* Zn3HgS3Te (R3m, no. 160), uniaxially strained by +1.6% along [1-100]: hybrid DFT (HSE06) mean atomic volume 23.5 Å^3/atom
* V2HfN (P4/nmm, no. 129): AM05 density of electronic states g(E) within roughly 0.2 eV on either side of the Fermi level 0.861 states/eV per atom
* Ti2Hf3SSe9 (P3m1, no. 156): rVV10 mean atomic volume 24.2 Å^3/atom
* AlB2N2P (I-4m2): DFT (r2SCAN) elastic constant C13 133.9 GPa, elastic constant C33 415.0 GPa, elastic constant C44 203.2 GPa, ν_VRH 0.186, empirical Vickers hardness estimate 26.54 GPa, polycrystalline longitudinal sound velocity 11.96 km/s
* AuMoZrHf (F-43m, no. 216): DFT-PBEsol density of electronic states g(E) within roughly 0.2 eV on either side of the Fermi level 0.769 states/eV per atom, Fermi-surface average of v_F 4.270 10⁵ m/s, Voigt–Reuss–Hill shear modulus 54.91 GPa, Young's modulus (Voigt–Reuss–Hill average) 148.6 GPa, elastic constant C11 217.3 GPa, elastic constant C12 143.5 GPa
* Ge6S2SeTe3 (C2/m, no. 12): PET-MAD-S 1.6 (machine-learned potential) mean atomic volume 23.7 Å^3/atom
* AlAg2 (P-62m, no. 189): DFT (r2SCAN) electrical resistivity at 300 K 7.2 uOhm cm [lab value: AlAg2 (P63/mmc): resistivity = 29.7 μΩ cm (298 K)]
* VGaO4 (I-4, no. 82): DFT (LDA) mean atomic volume 19.8 Å^3/atom
* Ag3Sb (Pmmn, no. 59): PBEsol+D3(BJ) (remark: doubtful: it includes the strain energy of another functional's geometry) enthalpy of formation 0.04 eV atom⁻¹ [lab value: formation enthalpy = 1.13 kJ/mol (powder, EMF of galvanic cells)]
* ZrSe2 (R-3m, no. 166), (0001) in-plane biaxial strain of +1.5%, no out-of-plane cell relaxation: HSE06+D3 computed minimum direct band gap 1.903 eV, energy relative to the unstrained structure 4.618 meV per atom, mean in-plane stress σ_∥ (positive = tensile) 1.854 GPa [lab value: unstrained ZrSe2 (P-3m1): smallest direct gap = 1.61 eV]
* Y3O4I (P4/mmm): LAK (remark: doubtful: it includes the strain energy of another functional's geometry) enthalpy of formation -3.49 eV atom⁻¹
* RhPdZnAl (P4mm): BEEF-vdW enthalpy of formation -0.77 eV atom⁻¹
* AgSCO3F3 (R-3, no. 148): optPBE-vdW enthalpy of formation -1.29 eV atom⁻¹
* Ni3SnGe2 (P6/mmm, no. 191): PET-OMat-S (machine-learned potential) Voigt–Reuss–Hill shear modulus 68.34 GPa, Young's modulus (Voigt–Reuss–Hill average) 174.2 GPa, elastic constant C11 230.5 GPa, elastic constant C12 110.1 GPa, elastic constant C13 55.70 GPa, elastic constant C33 256.2 GPa
* Cu2MgSiSe2Te2 (C2): hybrid DFT (HSE06) computed minimum direct band gap 1.801 eV, hole effective mass (harmonic mean over directions) 0.344 m₀
* Sb4AlN5 (R3m, no. 160): hybrid DFT (HSE06) enthalpy of formation 0.42 eV atom⁻¹
* PtMn (Pm-3m): MACE-MPA-0 (machine-learned potential) (remark: not the ground state; without LO-TO splitting) ω_max(Γ) 187 cm-1
* V3Ta2 (Fmmm, no. 69), 8 GPa: PBEsol+DMFT largest screened d-shell local moment in the paramagnetic phase 0.299 μB, max. instantaneous d moment 1.896 μB, quasiparticle mass enhancement 1.227
* TiCaO3 (R-3, no. 148): PBE0 computed band-gap energy 6.26 eV [lab value: TiCaO3 (Pnma): band gap = 3.5 eV (approximate value)]
* K2TlCl3 (Immm), +1.5% biaxial strain in the (100) plane: DFT (r2SCAN) minimum optical phonon frequency ω_min at the Γ point (imaginary modes negative) 45.11 cm-1
* SnAlY6 (P4/mmm, no. 123): SCAN (remark: doubtful: it includes the strain energy of another functional's geometry) enthalpy of formation -0.33 eV atom⁻¹
* CoFeS2 (P-4m2, no. 115): rVV10 enthalpy of formation -0.55 eV atom⁻¹
* Zn2HgCd2Se5 (R3m, no. 160): hybrid DFT (HSE06) mean atomic volume 26.7 Å^3/atom
* ordered In0.8Al0.2As (I-4, no. 82): DFT (r2SCAN) mean atomic volume 27.2 Å^3/atom